First-principles data

Crystal & Symmetry & Case & Functional & Remark & Result & experiment \\
\hline
ScMnNi4In2 & R-3m & -1.5% biaxial strain in the (0001) plane & DFT-PBE & - & net magnetization 0.52 μ_B/atom & - \\
WS2 & - & nanosheet, uniaxially strained in-plane by +3.2%, normal to a shortest lattice vector, remaining dimensions unchanged & HSE06@PBE & - & calculated energy band gap 1.99 eV & - \\
In4S3Te3 & Cm & -1% isotropic strain within the (100) plane & PBE+D3(BJ) & - & longest S–X distance (X = first-shell neighbor) 2.702 Å; εzz (z normal to the (100) plane) 0.771 % & - \\
W3Mo5N8 & Pmm2 & Pmm2 ordered phase, 56% dissimilar pairs & PET-OMat-S (machine-learned potential) & - & θD from elastic constants 638.5 K & - \\
antiperovskite Ti3InC & Pm-3m & - & DFT-PBEsol & - & volume 14.8 Å³/atom & - \\
MnI2 & C2/m & - & r2SCAN+rVV10 & - & net magnetization 0.00 μ_B/atom & - \\
ZrWC & P3m1 & - & PET-OMat-S (machine-learned potential) & without LO-TO splitting & ω_max(Γ) 607 1/cm & - \\
rock-salt PbTe & - & - & MS2 & - & volume 33.3 Å³/atom & volume = 33.73 Å³/atom (diffraction) \\
monoclinic Ga2O3 & - & [010] axis strained uniaxially by +1% & HSE06@PBE & - & calculated direct gap Eg,dir 3.622 eV & unstrained Ga2O3 (β, C2/m): smallest direct gap = 4.9 eV (ARPES) \\
CsRbSnI6 & F-43m & - & r2SCAN+D3(BJ) & - & calculated direct gap Eg,dir 0.293 eV & - \\
SrCuGaP2 & I-4m2 & - & WC & without LO-TO splitting & ω_max(Γ) 305 1/cm & - \\
InVP2Cl2 & Pm & -0.5% isotropic strain within the (100) plane & DFT (LDA) & - & largest atomic spin magnetic moment 2.090 μ_B & - \\
ZrNb2 & Fd-3m & - & DFT-PBEsol & - & incompressibility 150 GPa & - \\
cubic PbZrO3 & - & - & PET-OMAD-S (machine-learned potential) & - & incompressibility 159 GPa & PbZrO3 (orthorhombic (I), Pbam): bulk modulus = 154 GPa (Birch-Murnaghan fit with K' fixed at 4, high-pressure X-ray diffraction) \\
Pb5Zr3Hf2O15 & R3m & - & DFT-PBE & - & heat of formation -2.54 eV/atom & - \\
BaSr2Ta3O9 & Cmmm & - & DFT-PBE & - & N(E) within ~0.4 eV of EF 0.235 states/eV per atom & - \\
Sr2NbTiO6 & P4/mmm & - & DFT-PBEsol & - & heat of formation -3.11 eV/atom & - \\
Sb4Se3Te3 & - & nanosheet, biaxial in-plane strain ε = -1.5% & DFT-PBEsol & - & valence band maximum below the vacuum level 5.00 eV & - \\
Mg3CdZn2O6 & Cm & - & HSE06@PBE & - & calculated direct gap Eg,dir 3.147 eV & - \\
BiSbSeTe2 & R3m & - & SevenNet-l3i5 (machine-learned potential) & doubtful: it includes the strain energy of another functional's geometry & heat of formation -0.24 eV/atom & - \\
WMoO6 & I4/mmm & under biaxial strain of +1.5% in the (100) plane, other dimensions fixed & DFT-PBEsol & - & mean nearest-neighbor separation 1.881 Å; shortest W nearest-neighbour distance 1.846 Å; longest W–X distance (X = first-shell neighbor) 1.959 Å & - \\
NbMoRu6 & P4/mmm & - & PW91 & - & volume 14.6 Å³/atom & - \\
PbCdSeTe & R3m & +1.6% uniaxial strain along [0001], other dimensions held & AM05 & doubtful: the gap is so narrow that the bands may be crossed or inverted & calculated energy band gap 0.04 eV & - \\
rutile HfO2 & P42/mnm & - & DFT-PBEsol & doubtful & static relative permittivity 26.1 & HfO2 (phase not stated): static permittivity = 25 (bulk value) \\
Mn2PI & Cm & [100] axis strained uniaxially by -3% & DFT-PBE & - & calculated direct gap Eg,dir 0.715 eV & - \\
MoSeS & P-3m1 & +1.2% isotropic strain within the (0001) plane & PBE+D3(BJ) & - & static relative permittivity 14.1 & - \\
In4AlAs5 & Cm & - & DFT-PBEsol & - & a-axis length 14.07 Å; unit-cell parameter b 4.250 Å; unit cell dimension c 10.40 Å; mass per unit volume 5.284 g cm⁻³; mean nearest-neighbor separation 2.565 Å; lattice parameter β (conventional cell) 119.5 ° & - \\
Na5InSe2S2 & P2_1 & - & DFT-PBEsol & - & shortest Na nearest-neighbour distance 2.712 Å; longest Na–X distance (X = first-shell neighbor) 3.714 Å & - \\
TaW2Mo2C5 & P3m1 & applied [0001]–[1-100] shear of +3% & DFT-PBEsol & - & calculated energy band gap 0.00 eV & - \\
NaSrTa2O6 & Cmmm & - & DFT (LDA) & - & heat of formation -3.18 eV/atom & - \\
TiSi4C5 & R3m & - & DFT (LDA) & - & a-axis length 3.099 Å; unit cell dimension c 38.50 Å; mass per unit volume 3.427 g cm⁻³; mean nearest-neighbor separation 1.890 Å & - \\
TbNi9Al2 & I4_1/amd & - & DFT-PBE & - & volume 12.7 Å³/atom & - \\